Simulation summary

crystal; symmetry; case; method; remark; result; lab value
spinel CuRh2S4; Fd-3m; -; LAK; -; mean atomic volume 17.8 Å3/atom; volume = 16.76 Å³/atom (diffraction)
orthorhombic S3Th2; Pnma, No. 62; -; PET-OMATPES (a learned potential that was trained on r²SCAN), at its own relaxed structure and not DFT's; -; mean atomic volume 23.5 Å3/atom; volume = 23.61 Å³/atom (diffraction)
trigonal CaI2; P-3m1, No. 164; after r2SCAN+rVV10 structural relaxation; QSGW; -; computed smallest direct band-gap energy E_g,dir 7.01 eV; -
zabuyelite (CLi2O3); C2/c, No. 15; -; revPBE+D3; -; mean atomic volume 9.6 Å3/atom; volume = 9.73 Å³/atom (diffraction)
α-BW; I41/amd, No. 141; -; RPBE; -; E_form -0.36 eV atom⁻¹; formation enthalpy = -17 kcal/mol (298 K)
topaz-OH (Al2H2O6Si); Pnma, No. 62; -; vdW-DF2; -; computed energy band gap 5.14 eV; -
monoclinic Li2Se4SnZn; Pc, No. 7; r2SCAN-optimized structure; LAK; -; computed energy band gap 2.39 eV; band gap = 2.0 eV (powder, diffuse reflectance)
half-Heusler MnPtSn; F-43m; -; optB88-vdW; -; total magnetic moment per atom 1.21 μ_B/atom; net moment = 1.14 μB/atom
GaCl3; C2/m; -; BEEF-vdW; -; E_form -1.25 eV atom⁻¹; formation enthalpy = -525 kJ/mol (298 K, thermochemical tables)
monoclinic KLuO8W2; -; -; r²SCAN+rVV10; -; maximum phonon frequency at Γ with the non-analytical term correction 948 cm^-1; -
BaMn2As2; I4/mmm; -; HSEsol; -; Mn spin moment 4.17 μB; ordered moment = 3.88 μB (tetragonal ThCr2Si2-type, for Mn, 10 K, neutron powder diffraction)
monoclinic GdH2NO5; P21, No. 4; -; HSEsol; -; Gd spin moment 6.89 μB; -
ZnAs; Pbca; -; PBE+D3; -; "unit-cell edge length a 5.648 Å; lattice parameter b 7.221 Å; c 7.509 Å"; a = 5.661, b = 7.277, c = 7.56 Å (100 K, diffraction, on the paper's own axes)
hexagonal As2EuIn2; P63/mmc, No. 194; -; hybrid DFT (HSE06); -; Eu spin moment 6.93 μB; -
fluorite-type Cl2Sr; Fm-3m, No. 225; -; DFT (LDA); without LO-TO splitting; maximum zone-center phonon frequency (no LO-TO splitting) 191 cm^-1; -
tetragonal Cl2CuO2Sr2; I4/mmm, No. 139; r2SCAN-optimized structure; r²SCAN with independent particles and HSE06's gap, at long wavelengths; -; "refractive index (RI) 1.97; linear birefringence 0.254"; -